SiGeO4 (space group Cmmm, #65), (100) surface, 6.1 Å film
functional: HSE06@PBE
E_vac − E_CBM: 4.67 eV

Pb2CGe (space group R3m), (11-20) surface, 4.1 Å film
functional: PBE
E_vac − E_CBM: 3.93 eV

CdZn2S3 (space group I-4m2, #119), (100) surface, 3.9 Å film
functional: PBE+rVV10L
E_vac − E_CBM: 3.64 eV

GeS, sheet
functional: HSEsol
E_vac − E_CBM: 3.11 eV

Janus SnSSe (space group P3m1, #156), sheet, 3 layers
functional: PBE+D3(BJ)
remark: doubtful
E_vac − E_CBM: 5.03 eV

YSc4N5 (space group C2/m, #12), (100) surface, 18.8 Å film
functional: PBE
E_vac − E_CBM: 3.51 eV

GeSi2N4 (space group P21/m, #11), (010) surface, 4.4 Å film
functional: PBE+D3(BJ)
E_vac − E_CBM: 5.11 eV

SrAl2Si2 (space group P-3m1), (11-20) surface, 4.2 Å film
functional: PBEsol
E_vac − E_CBM: 3.42 eV

CdHgTe2, (11-20) film, about 9 Å thick ({110} on the underlying cubic axes)
functional: PBE
E_vac − E_CBM: 4.07 eV

ZnSiS3 (space group Cc, #9), (010) surface, 22.2 Å film
functional: PBE
E_vac − E_CBM: 4.23 eV

BN (space group Fmm2), sheet, 5 layers
functional: LDA
E_vac − E_CBM: 2.48 eV
lab value: BN (cubic, F-43m): electron affinity = -0.3 eV

BiSbSeTe2 (space group R3m, #160), sheet, 1 layer
functional: LDA
remark: doubtful
E_vac − E_CBM: 4.64 eV

gamma-TeO2, (010) surface, 7.7 Å film
functional: HSE06@PBE
E_vac − E_CBM: 2.49 eV

HfO2, (001) film, about 10 Å thick, with S for the outermost O
functional: r2SCAN
E_vac − E_CBM: 4.04 eV

Sn2SiGe3 (space group P3m1), (11-20) surface, 6.3 Å film, hydrogen-capped
functional: rev-vdW-DF2
E_vac − E_CBM: 3.61 eV

Ga2Al3As5 (space group I-4m2, #119), (100) surface, 6.1 Å film
functional: PBE+D3(BJ)
E_vac − E_CBM: 4.80 eV

HfZrSe4 (space group P21/m), sheet, 1 layer
functional: PBE+D3(BJ)
E_vac − E_CBM: 5.08 eV

Mo4SeS3Te4, neutral Mo vacancy (next to 2 S, 1 Se and 3 Te) in a sheet, 36-atom cell
functional: HSE06
remark: doubtful
E_vac − E_CBM: 5.28 eV

Hg2ZnS2Se (space group P3m1, #156), (11-20) surface, 8.3 Å film
functional: HSE06+D4
E_vac − E_CBM: 4.43 eV

AgTaS3 (space group Cmcm), (110) surface, 9.7 Å film
functional: WC
E_vac − E_CBM: 5.17 eV

monoclinic KO3Cl (space group P21/m, #11), (010) surface, 5.6 Å film
functional: revTPSS
E_vac − E_CBM: 1.00 eV

thortveitite-type Cd2V2O7, (110) surface, 16.6 Å film
functional: vdW-DF
E_vac − E_CBM: 4.60 eV

BaSiN2 (space group Cmce, #64), (001) surface, 3.8 Å film
functional: HSE06@PBE
E_vac − E_CBM: 1.26 eV

layered hexagonal AlN (space group P63/mmc), (0001) surface, 6.3 Å film
functional: LDA
E_vac − E_CBM: 2.54 eV
lab value: AlN (phase not stated): electron affinity = 1.9 eV (clean surface, approximate)

GaAlO3 (space group Pmn21, #31), (100) surface, 10.7 Å film
functional: PBE+D3(BJ)
remark: doubtful: the cells may differ in a second way, such as a distortion that only some of them made, so their differences needn't come from the stated change
E_vac − E_CBM: 4.39 eV

WS2 (space group P63/mmc, #194), sheet, 1 layer
functional: HSE06@PBE
E_vac − E_CBM: 3.41 eV
lab value: WS2 (R3m): electron affinity = 3.62 eV (film, 1 layer, inverse photoemission with UPS)

BiSbTe3 (space group C2/m), sheet, 2 layers
functional: LDA
E_vac − E_CBM: 4.69 eV

Mg4H2O5 (space group P-3m1, #164), sheet, 2 layers
functional: LDA
E_vac − E_CBM: 1.16 eV

orthorhombic SrCuO2, (001) surface, 8.0 Å film
functional: WC
E_vac − E_CBM: 3.14 eV

chalcopyrite AgGaS2, (110) surface, 4.0 Å film
functional: LDA
E_vac − E_CBM: 4.05 eV

CuGaS2 (space group P3m1, #156), (11-20) surface, 3.8 Å film
functional: PBE
E_vac − E_CBM: 3.61 eV

BPC2 (space group P2221, #17), (110) surface, 8.6 Å film
functional: HSE06@PBE
E_vac − E_CBM: 4.43 eV